Computed values

Hg2NCl (P6_3/mmc, No. 194) was studied in DSH+SOC, where its calculated min. direct gap equals 3.724 eV.

Within r2SCAN+D4, C4H8N10O8 (P-1) (at 3 GPa) is found to have a cell volume per atom of 8.5 Å3/atom. In the lab, C4H8N10O8 (P-1) at ambient pressure shows a volume of 9.79 Å³/atom (296 K, diffraction).

LaNi4In (Cmmm, No. 65) was studied in r²SCAN, where its density of states N(E) averaged over approximately E_F ± 0.2 eV equals 0.610 states/eV per atom.

CsNa2VSe4 (I-42m, No. 121) was studied in HSE, where its calculated min. direct gap equals 2.030 eV.

YCoIn5 (P4/mmm, No. 123) ([001] axis strained uniaxially by +2.4%) was studied in WC, where its density of states N(E) averaged over approximately E_F ± 0.2 eV equals 0.393 states/eV per atom.

Within r²SCAN, Zr2PtNiGe2 (R3m, No. 160) is found to have an incompressibility of 152 GPa.

Within PET-OMat-S (machine-learned potential), Lu3Ru2Zn4 (C2/m, No. 12) (constrained to the La3Ru2Zn4 lattice) is found to have a modulus of rigidity (Hill average) of 14.02 GPa, a Young's modulus (Voigt–Reuss–Hill average) of 34.60 GPa, a Voigt-Reuss-Hill Poisson ratio ν_VRH of 0.234, a longitudinal wave velocity of the polycrystalline aggregate of 2.219 km s⁻¹, a transverse acoustic velocity v_T in polycrystalline form of 1.309 km s⁻¹ and an elastic Debye temperature θ_D of 153.4 K.

Lu2NiAl4Si2 (I4/mmm) was studied in HSE, where its density of states N(E) averaged over approximately E_F ± 0.2 eV equals 0.262 states/eV per atom.

Sc2MnCo3 (P-3m1, No. 164) was studied in GGA-PBEsol, where its density of states N(E) averaged over approximately E_F ± 0.2 eV equals 0.422 states/eV per atom, its spin polarization near E_F equals 41.27 % and its highest spin magnetic moment among all atomic sites equals 3.022 μB.

Within PET-OMAD-S (machine-learned potential), ZrCuAl (Imma, No. 74) ([010] axis strained uniaxially by +1.5%) is found to have an E_strain of 1.894 meV atom⁻¹ and a σ_uniaxial (tensile > 0) of 2.545 GPa.

Within r²SCAN, CaAuHg3 (I4mm, No. 107) is found to have a lowest Γ-point phonon frequency excluding acoustic modes (imaginary reported as negative) of 22.99 1/cm.

Mg2CrTaN4 (P2/m, No. 10) ([100] axis strained uniaxially by -1.5%) was studied in HSE, where its d_max from Mg to its first coordination shell equals 2.219 Å and its mean lateral strain ε_lat equals 0.263 %.